Calculated properties

Calculations on ordered Mg₀.₅Zn₀.₅In₂O₄ (F-43m, no. 216) (ε_biax = -3% in the (001) plane, all other strains zero) with DFT (PBE) yield a theoretical band gap of 1.72 eV. Calculations on IrSb₃ (Im-3, no. 204) (constrained to the CoSb₃ lattice) with hybrid DFT (HSE06) yield a theoretical band gap of 0.99 eV. With hybrid DFT (HSE06), we obtain for BaAuInAs₂ (P3m1, no. 156) (ε_[0001] = +1.5%, uniaxial) a theoretical band gap of 0.00 eV. With PW91+SOC, we obtain for Hf5SnN6 (C2/m) a theoretical band gap of 0.00 eV. Calculations on a sheet of InSbTe3 with DFT (PBEsol) yield a theoretical band gap of 0.25 eV. Calculations on Na2CO3 (C2/m) with DFT (r2SCAN) yield a theoretical band gap of 4.84 eV. With hybrid DFT (HSE06), we obtain for MgSiNSb (P3m1, no. 156) (ε_[0001] = -1%, uniaxial) a theoretical band gap of 0.91 eV. Calculations on AlAg (P4/nmm) with DFT (LDA) yield a theoretical band gap of 0.00 eV. Calculations on Fe4O5 (Cmcm) with DFT (PBEsol) yield a theoretical band gap of 0.00 eV. With PBE0@PBE, we obtain for CdZnW2O8 (P2) a theoretical band gap of 5.41 eV. Calculations on CsCl-type CsI (Pm-3m, no. 221) with PBE+SOC yield a theoretical band gap of 3.45 eV. Measurements on it find a band gap of 6.1 eV (300 K, Tl-activated scintillator). Calculations on IrRhPt₆ (P-6m2, no. 187) (ε_biax = -1.2% in the (0001) plane) with DFT (PBE) yield a theoretical band gap of 0.00 eV. With SCAN, we obtain for NbMo3 (Cmmm) (+2% uniaxial strain along [010], other dimensions held) a theoretical band gap of 0.00 eV. Calculations on HfTaPd₂Si₄ (Pm, no. 6) with DFT (PBE) yield a theoretical band gap of 0.00 eV. With HSE06@PBE, we obtain for Cs4ClBr3 (Cmmm) (-1.5% biaxial strain in the (001) plane) a theoretical band gap of 5.55 eV. With HSEsol, we obtain for MoSSe (P-6m2, no. 187) a theoretical band gap of 1.16 eV. Experimentally, MoSSe (Janus 1H monolayer, P3m1) has an optical gap of 1.75 eV (monolayer, 77 K, photoluminescence).